Simulation summary

Au; EAM (force field); average volume per atom: 17.0 Å^3/atom [lab value: volume 16.88 Å³/atom (293 K, diffraction)]
ZnSiN2 [P3m1]; AM05; average volume per atom: 10.5 Å^3/atom
cobalt nickel indium silicide (CoNi21InSi6) [F-43m, no. 216]; DFT-PBE; average volume per atom: 11.9 Å^3/atom
α-Sn; DFT-PBEsol; average volume per atom: 34.9 Å^3/atom [lab value: volume 34.19 Å³/atom (diffraction)]